crystal	symmetry	case	functional	remark	magnetic moment per atom [μ_B/atom]	measured
Ti$_2$Ta$_2$Ru$_5$Ni	P4mm	ε_[100] = -2.4%, uniaxial	PBEsol	-	0.06	-
Cr$_2$MnB$_2$	Pnnm	-	PBE	-	0.00	-
BaSrCoNiO5	Pmmm	at 8 GPa	PBE	-	0.46	-
HfTi$_2$VO$_8$	P2	-	AM05	-	0.08	-
WReS$_2$Se$_2$	P$\bar{6}$m2	at 6 gigapascals	LDA	-	0.00	-
V2Se5	Pbam	at 10 GPa	PBE	-	0.21	-
Cs$_2$TlFeF$_6$	Fm$\bar{3}$m	[110], [001] shear strain component = +2.25%	LDA	-	0.50	-
MnNb$_2$O$_6$	P4$_2$/mnm	ε_[110] = +1.6%, uniaxial	LDA+U	-	0.56	-
CaMn$_2$O$_4$	C2/c	-	WC	-	0.00	-
Fe$_3$Co$_3$Si$_2$	R3m	ε$_{biax}$ = -1.5% in the (0001) plane	WC	-	1.28	unstrained Fe1.5Co1.5Si (alloy, Fm-3m): saturation moment per atom = 1.405 μB (1.8 K, SQUID magnetometry)
MoReSe$_4$	P$\bar{6}$m2	-	rev-vdW-DF2	-	0.06	-
Eu5Ru3Al2	I213	-	PBE+U	-	3.50	-
MnPd2Li	Fm-3m	on the lattice of MnPd2Sb	PBEsol	-	1.16	-
CrSSe	P3m1	-4.5% biaxial (0001) strain at constant perpendicular cell length	rev-vdW-DF2	-	0.68	-
La2FeAlO6	P4/mmm	at 6 GPa	PBE	doubtful	0.25	-
Ti2I3Br3	Pm	on the lattice of Zr2I3Br3	PBE+D3(BJ)	-	0.11	-